First-principles data

| Compound | Space group | System | Functional | Result | experimental value |
|---|---|---|---|---|---|
| tetragonal SnAl4Sb2Se | I-42m | - | AMSET without the carriers' screening of phonons (r2SCAN's bands fitted to HSE06's, with spin-orbit coupling) | POP share of the total hole scattering rate at 600 K (pure crystal) 86 %; best-to-worst-axis S²σ ratio at 600 K from AMSET, at the hole concentration that maximises the best-axis S²σ 1.6; AMSET best-axis power factor S²σ at optimal hole doping at 600 K 46.3 μW/(cm K²); hole conductivity σp from AMSET (10¹⁹ holes/cm³, 600 K) 46 S/cm; μp from AMSET at 600 K and 10¹⁹ holes/cm³ 29 cm²/(V s) | - |
| brownmillerite Sr2In2O5 | Ima2 | - | r2SCAN | volume 16 A^3/atom | volume = 15.46 Å³/atom (diffraction) |
| cubic TaScPb2O6 | - | - | HSE06 | net spin moment 0.0 μB per atom | - |
| monoclinic IrFeO4 | P2/c | - | r2SCAN+U | crystal density 8.27 g/cm^3; E_hull (compound itself excluded from the hull) 56 meV per atom; D(EF) 0.38 per eV per atom | - |
| rhombohedral Mn2Ba3O8 | R-3m | temperature: 100, grain: 150 | Boltzmann equation in r2SCAN | mean phonon Γ/ω at 100 K (r2SCAN BTE) 1.94 %; Wigner coherence term as a fraction of the total lattice thermal conductivity at 100 K (r2SCAN, Boltzmann transport) 4.46 % | - |
| orthorhombic InScS3 | Cmc21 | - | strained cells' levels (r2SCAN, without spin-orbit coupling) | deformation potential constant E1 for electrons 1.1 eV | - |
| rhombohedral Sb2SiTe4 | R-3m | - | HSE06+D3 | volume 28 A^3/atom | - |
| orthorhombic Al3BN4 | Pmn21 | - | HSE06 | calculated electronic band gap 5.8 eV | - |